Calculated properties

Q: What does PBE+D3(BJ) give for Hg3S2Se (space group P3m1, trigonal) (remark: doubtful: it includes the strain energy of another functional's geometry)?
A: The energy of formation is -0.2 eV/atom.

Q: What does PBE give for ordered Na0.5Li0.5C (space group Imm2, orthorhombic) (+1% biaxial strain parallel to (010)) (remark: doubtful)?
A: The lattice constant a is 4.082 Å, the shortest distance from Li to its first shell of neighbours is 2.296 Å and the longest distance from Li to its first shell of neighbours is 2.296 Å.

Experiment gives unstrained Si3N4 (amorphous) a band gap of 5.0 eV (stoichiometric).
Q: What does PBE0@PBE give for willemite-II Si3N4 (space group I-43d) (+3% biaxial strain in the (111) plane, other dimensions held)?
A: The calculated band gap is 5.7 eV.

Task: estimate the PBEsol result for PdCo5Ge2Si (space group Amm2, orthorhombic) (3 GPa).
Answer: lattice constant a 3.463 Å, lattice constant b 10.42 Å, lattice constant c 5.860 Å, density 9.024 g/cm³, mean distance to the nearest neighbour 2.277 Å and mean distance from the Co site to its first shell of neighbours 2.482 Å

Q: What does HSE06 give for a 2D sheet of W3S5Se?
A: The calculated band gap is 2.5 eV.

In the lab, unstrained ZrN (fcc, Fm-3m) shows a density of 7.09 g/cm³.
Task: estimate the PBEsol result for ZrN (space group P63/mmc) (-1% uniaxial strain along [0001]).
Answer: lattice constant a 3.169 Å, lattice constant c 5.383 Å, density 7.464 g/cm³, mean distance to the nearest neighbour 2.271 Å, shortest distance from N to its first shell of neighbours 2.271 Å and longest distance from N to its first shell of neighbours 2.271 Å

Q: What does PBEsol give for rutile tungsten dioxide (-2% biaxial strain parallel to (110)) (remark: doubtful)?
A: The energy relative to the unstrained cell is 23.34 meV/atom.

Q: What does SevenNet-0 (machine-learned potential) give for Pd5PtSi3 (space group Amm2, orthorhombic) (ε_[001] = +2.25%, uniaxial)?
A: The volume is 15 Å³/atom.

Measurements on ZnSnO3 (R-3) find a band gap of 3.7 eV (powder, optical absorption).
Q: What does HSE06@PBE give for zinc metastannate (ZnSnO3) (space group R32, rhombohedral) (input symmetry: R32, No. 155)?
A: The calculated smallest direct gap is 3.066 eV.

In the lab, Ta2O5 (Pmmm) shows a volume of 12.73 Å³/atom (diffraction).
Q: What does PBEsol give for B-tantalum pentoxide?
A: The volume is 12 Å³/atom.

Task: estimate the PBE result for SnGd3C (space group Pm-3m, cubic).
Answer: energy of formation -0.6 eV/atom

Task: estimate the r²SCAN result for GaBAsSb (space group Immm, orthorhombic).
Answer: density of states within about 0.2 eV of the Fermi level 0.389 states/eV per atom and mean Fermi velocity 9.739 10⁵ m/s